Compound	Space group	Case	Method	V/N [Å^3/atom]	expt.
WMo7	P2/m	+0.8% (100) biaxial strain	MACE-MPA-0 (machine-learned potential)	15.8	-
SnGe2O3	P4/mmm	-	DFT (PBEsol)	13.2	-
Cs4WSO6	P3	-	PET-MAD-S 1.6 (machine-learned potential)	26.1	-
tetragonal TlSe	I4/mcm	-	vdW-DF-C09	28.0	volume = 28.02 Å³/atom (diffraction)
Li12Au4SO11	Amm2	under uniaxial strain of -0.75% in the [010] direction	PET-MAD-S 1.6 (machine-learned potential)	11.2	-
GeBi3SbTe7	P3m1	-2.25% (0001) biaxial strain	rVV10	33.6	-
Mg3CdN2I2	Cmm2	+0.8% uniaxial strain along [010]	DFT (PBEsol)	22.1	-
Sr2RuNbO6	P4/mmm	-	DFT (PBE)	12.9	-
Fe2Co3Ni3	P-4m2	-	EAM (force field)	11.2	-
TaVO5	P2_1/m	+2.4% (001) biaxial strain	DFT (PBE)	13.5	unstrained TaVO5 (Pnma): volume = 16.19 Å³/atom (diffraction)
Si4CSn3	Pm	-	SevenNet-0 (machine-learned potential)	22.4	-
ZnSnO3	R32	under 2.5 GPa pressure	rigid-ion Morse (force field)	11.0	-